Computed values

Compound  Space group  Case  Functional  Result  experiment
sillenite Bi₁₂O₂₀Ti  -  -  r2SCAN+D4  a 10.164 Å  a = 10.177 Å (sillenite, single crystal)
Si₂Th₃  P4/mbm  -  PET-MAD (a learned potential that was trained on r2SCAN), at its own relaxed structure and not DFT's  formation energy per atom -0.7 eV/atom  formation enthalpy -279.6 kJ/mol (298 K)
potassium metavanadate  Pbcm  -  BLYP  theoretical direct gap E_g^dir 2.94 eV  band gap 3.1 eV (powder, 295 K, diffuse reflectance)
L12 Rh₃Th  -  geometry optimized with r2SCAN  RPA  formation energy per atom -0.6 eV/atom  formation enthalpy -0.625 eV/atom (high-temperature direct synthesis calorimetry)